{"formula": "ordered ScAs₀.₁₂₅P₀.₃₇₅Sb₀.₅", "sg": "I4/mmm", "xc": "HSE06", "calculated energy gap [eV]": 0.00}
{"formula": "Pd₃Pb₄", "sg": "R3̄m", "xc": "r2SCAN", "calculated energy gap [eV]": 0.00}
{"formula": "Si₂H₂Cl₄", "sg": "P2₁/c", "xc": "vdW-DF-cx", "calculated energy gap [eV]": 4.58}
{"formula": "delta3-molybdenum mononitride", "case": "pressure: 20 GPa", "xc": "LDA (VWN)", "calculated energy gap [eV]": 0.00, "experimental value": "MoN (hexagonal, ordered, P63mc) at ambient pressure: band gap 0 eV (a metal, no gap)"}
{"formula": "BaC2", "sg": "C2/m", "xc": "DD-PBE0", "calculated energy gap [eV]": 4.32}
{"formula": "In3Se2S", "sg": "P3m1", "case": "at 6 GPa", "xc": "r2SCAN+rVV10", "calculated energy gap [eV]": 1.15}
{"formula": "Hf12Te3S", "sg": "P1", "case": "+3.6% biaxial strain in the (001) plane, other dimensions held", "xc": "r2SCAN", "calculated energy gap [eV]": 0.00}
{"formula": "PbCdSTe", "sg": "I4̄m2", "xc": "optB86b-vdW", "calculated energy gap [eV]": 0.00}
{"formula": "FeTi₂Te₄", "sg": "C2/m", "xc": "HSE06", "calculated energy gap [eV]": 0.00}
{"formula": "PtZn₃", "sg": "I4/mmm", "xc": "HSE06", "calculated energy gap [eV]": 0.00}
{"formula": "cesium hexafluorobromate", "sg": "R3̄m", "case": "uniaxially strained by -3% along [0001]", "xc": "DD-PBE0", "calculated energy gap [eV]": 7.61}
{"formula": "Ag₂HgSiSeTe₃", "sg": "Cm", "case": "Cm-ordered, unlike-pair fraction 67%", "xc": "LDA", "remark": "doubtful: the gap is so narrow that the bands may be crossed or inverted", "calculated energy gap [eV]": 0.10}
{"formula": "niobium", "case": "under biaxial strain of -0.8% in the (110) plane", "xc": "optB88-vdW", "calculated energy gap [eV]": 0.00, "experimental value": "unstrained Nb (Im-3m): band gap 0 eV (a metal, no gap)"}
{"formula": "GaAlNBi", "sg": "P3m1", "xc": "HSE06", "calculated energy gap [eV]": 0.00}
{"formula": "Fe₇Al", "sg": "I4/mmm", "case": "under biaxial strain of +2.4% in the (001) plane", "xc": "PBEsol+DMFT", "calculated energy gap [eV]": 0.00}
{"formula": "Ba₂ZnBi₂", "sg": "Ibam", "xc": "HSE06", "calculated energy gap [eV]": 0.58}
{"formula": "ordered PbSnS₀.₅Te₁.₅", "sg": "Pmmm", "xc": "LDA (VWN)", "calculated energy gap [eV]": 0.00}
{"formula": "PdSiS2Te", "sg": "C2/m", "xc": "HSE06", "calculated energy gap [eV]": 1.65}
{"formula": "B-Ta2O5", "sg": "C2/c", "case": "+2% biaxial strain in the (100) plane, other dimensions held", "xc": "r2SCAN", "calculated energy gap [eV]": 3.51, "experimental value": "unstrained Ta2O5 (Amm2): band gap 4.0 eV (powder, diffuse reflectance)"}
{"formula": "TaMo₂B₂", "sg": "P4/mbm", "xc": "MVS", "calculated energy gap [eV]": 0.00}
{"formula": "rock-salt CdS", "sg": "Fm-3m", "xc": "revM11", "calculated energy gap [eV]": 5.73, "experimental value": "CdS (P63mc): band gap 2.4 eV (bulk)"}
{"formula": "NaLi₂AcP₂", "sg": "P3̄m1", "xc": "HSE06", "calculated energy gap [eV]": 1.47}
{"formula": "FeCoNi", "sg": "Pnma", "xc": "r2SCAN", "calculated energy gap [eV]": 0.00}
{"formula": "tungsten diselenide", "sg": "Pmn2₁", "case": "pressure: 8 GPa", "xc": "r2SCAN+rVV10", "calculated energy gap [eV]": 0.00, "experimental value": "WSe2 (2H) at ambient pressure: band gap 1.2 eV (indirect, bulk)"}
{"formula": "ordered Pb₂Bi₂Se₂.₅Te₂.₅", "sg": "Pm", "case": "under biaxial strain of +2.4% in the (001) plane", "xc": "LDA", "calculated energy gap [eV]": 0.36}
{"formula": "Cr₃FeCo₄", "sg": "Pmm2", "xc": "SG4", "calculated energy gap [eV]": 0.00}
{"formula": "PtCoAl", "sg": "P6̄2m", "xc": "r2SCAN", "calculated energy gap [eV]": 0.00}
{"formula": "Ag₂TiGaO₄", "sg": "C2/m", "xc": "vdW-DF2", "calculated energy gap [eV]": 0.00}
{"formula": "InNbBr₅", "sg": "Imma", "xc": "r2SCAN", "calculated energy gap [eV]": 0.00}
{"formula": "La₂Ni₃MnGe₄", "sg": "P4̄m2", "xc": "MS-B86bl", "calculated energy gap [eV]": 0.00}
{"formula": "ordered TiSe₁.₅Te₀.₅", "sg": "R3m", "xc": "HSE06", "remark": "doubtful", "calculated energy gap [eV]": 0.41}
{"formula": "Ir₂InB", "sg": "Cmcm", "case": "+1% [010] uniaxial strain, lateral dimensions fixed", "xc": "PBEsol", "calculated energy gap [eV]": 0.00}